First-principles data

Calculations on Sr2CoPd3Al4 in P-4m2 with DFT (r2SCAN) yield a magnetization M of 0.14 μ_B/atom.
With DFT (r2SCAN), we obtain for FeNiPdV in P2/m, monoclinic (keeping the MnFePdNi lattice) a magnetization M of 1.34 μ_B/atom.
Calculations on MnCo2Al in Fm-3m with TASK yield a magnetization M of 1.27 μ_B/atom. Measurements on MnCo2Al (Fm-3m) find a saturation moment per atom of 1 μB.
Calculations on MgMnMo2O8 in P2, monoclinic (-0.5% biaxial strain parallel to (010)) with PBEsol+U yield a magnetization M of 0.42 μ_B/atom.
Calculations on Cl2NiO2Sr2 in I4/mmm, tetragonal (collinear AFM, moments changing sign from one (101) plane to the next) with hybrid DFT (HSE06) yield a magnetization M of 0.00 μ_B/atom.
Calculations on Co2Ni2Pt5Ru in P2/m, monoclinic with DFT (PBEsol) yield a magnetization M of 0.67 μ_B/atom.
Calculations on Co7Sn in Fm-3m with WC yield a magnetization M of 1.26 μ_B/atom.
Calculations on CoFe2Ge in F-43m, cubic (+2% biaxial strain parallel to (110)) with MS-B86bl yield a magnetization M of 1.27 μ_B/atom. In experiments on unstrained CoFe2Ge (F-43m), the saturation moment per atom is 1.25 μB (polycrystal, 5 K, SQUID magnetometry at 5 T).
Calculations on CuAl2-type iron digermanide with LAK yield a magnetization M of 0.69 μ_B/atom.
With SCAN+rVV10, we obtain for MnAl2Ge in Cmcm (+3% biaxial strain in the (010) plane) a magnetization M of 0.14 μ_B/atom.
With DFT (PBEsol), we obtain for Co5MoNiTi in Pmm2, orthorhombic a magnetization M of 0.45 μ_B/atom.
Calculations on NiPt3 in P4/mmm, tetragonal (uniaxial strain ε = +0.8% along [001]) with MS-B86bl yield a magnetization M of 0.46 μ_B/atom.